When BeCl$_{4}$Cu$_{2}$ [I$\bar{4}$2m, no. 121] (at 16 GPa) is calculated with HSE03, the calculated minimum direct energy gap is 4.290 eV. We ran LAK on CSi$_{9}$ [Imm2, no. 44] (remark: doubtful: it includes the strain energy of another functional's geometry) and found that its formation energy is 0.13 eV/atom. We ran DFT (r2SCAN) on Mg$_{4}$O$_{5}$Zn [R3m, no. 160] and found that its formation energy is -2.59 eV/atom. When CaLaRhPt [Amm2] (on the lattice of CaLaRhNi) is calculated with MACE-MPA-0 (machine-learned potential) (remark: without LO-TO splitting), the maximum zone-center phonon frequency (no LO-TO splitting) is 188 cm⁻¹. When ZrTiCu [P4/mmm] is calculated with DFT (r2SCAN), the atomic volume is 17.2 Å³ per atom. When YbCu2Si2 [I4/mmm] is calculated with DFT (r2SCAN), the theoretical density is 7.635 g/cc, the mean nearest-neighbour (NN) spacing is 2.489 Å, the unit-cell parameter a is 3.960 Å, the lattice constant c is 9.882 Å and the average Cu-site bond length (4 nearest neighbors) is 2.371 Å. In the lab, it shows a = 3.923, c = 9.987 Å (ThCr2Si2 type, powder, 300 K, X-ray diffraction). When Cu$_{5}$Pt$_{3}$ [R$\bar{3}$m, no. 166] is calculated with EAM (force field), the bulk elastic modulus is 170 GPa. When LaMn$_{2}$P$_{4}$Ru$_{2}$Y [C222, no. 21] is calculated with SCAN, the calculated VBM–CBM gap is 0.00 eV. When Te [P3$_{2}$21, no. 154] is calculated with rVV10, the calculated VBM–CBM gap is 0.52 eV. As measured, Te (trigonal, P3121) has a band gap of 0.32 eV (quoted from earlier literature). When GePtSi [Pmn2$_{1}$, no. 31] is calculated with HSE12, the DOS near E$_{F}$ (about ±0.2 eV) is 0.237 states/eV per atom. When full-Heusler AlAu$_{2}$Sc is calculated with DFT (LDA), the DOS near E$_{F}$ (about ±0.2 eV) is 0.442 states/eV per atom and the average v$_{F}$ is 7.059 10⁵ m/s. We ran DFT-PBEsol on BaSrLu2Se6 [Cm] and found that its formation energy is -1.65 eV/atom. We ran optB88-vdW on AuMoRu [I4mm, no. 107] and found that its atomic volume is 16.1 Å³ per atom. We ran PBEsol+D3(BJ) on PbZn3S4 [P-43m] (on the lattice of HgZn3S4) and found that its calculated VBM–CBM gap is 0.60 eV. We ran DFT-PBEsol on half-Heusler AsIrTi [F$\bar{4}$3m, no. 216] (remark: doubtful) and found that its static dielectric constant ε$_{0}$ is 26.0. We ran DFT (r2SCAN) on SrGe2Br5Cl [Cm] (remark: doubtful: it includes the strain energy of another functional's geometry) and found that its E$_{mix}$ (ref. SrGe$_{2}$Br$_{6}$ and SrGe$_{2}$Cl$_{6}$, both C2/m) is 5.985 meV atom⁻¹. We ran DFT (r2SCAN) on Al$_{2}$As$_{3}$Ga [R3, no. 146] and found that its formation energy is -0.56 eV/atom. We ran hybrid DFT (HSE06) on Al$_{2}$GaP$_{2}$Sb [I$\bar{4}$m2, no. 119] and found that its calculated minimum direct energy gap is 1.825 eV. We ran r²SCAN+D3(BJ) on GaN$_{4}$Sc$_{2}$Y [R3m, no. 160] and found that its formation energy is -1.64 eV/atom. When Au$_{2}$CuSc$_{3}$ [P4/mmm, no. 123] is calculated with SevenNet-0 (machine-learned potential) (remark: without LO-TO splitting), the maximum zone-center phonon frequency (no LO-TO splitting) is 167 cm⁻¹. We ran PET-OMAD-S (machine-learned potential) on Si [C2/m, no. 12] ((001)-plane biaxial strain: +1.5%) and found that its atomic volume is 21.2 Å³ per atom. In the lab, unstrained Si (Fd-3m) shows a volume of 20.02 Å³/atom (diffraction). We ran TM on NbRbSe$_{4}$Tl$_{2}$ [I$\bar{4}$2m, no. 121] and found that its atomic volume is 31.1 Å³ per atom. When Sb$_{2}$Sc$_{3}$Te [P$\bar{3}$m1, no. 164] is calculated with DFT-PBEsol, the single-crystal elastic constant C33 is 104.0 GPa, the single-crystal elastic constant C44 is 58.09 GPa, the orientationally averaged unscreened plasma frequency is 3.643 eV, the in-plane Drude plasma frequency is 3.769 eV, the c-axis unscreened plasma energy is 3.375 eV and the direction-averaged resistivity scaling figure of merit (ρ$_{0λ}$) is 22.23 10⁻¹⁶ Ω m². We ran DFT (r2SCAN) on As$_{2}$Ga$_{2}$In$_{5}$P$_{5}$ [R3m, no. 160] ((0001)-plane biaxial strain: +0.75%) and found that its lowest zone-centre optic mode frequency (negative when imaginary) is 31.17 cm⁻¹.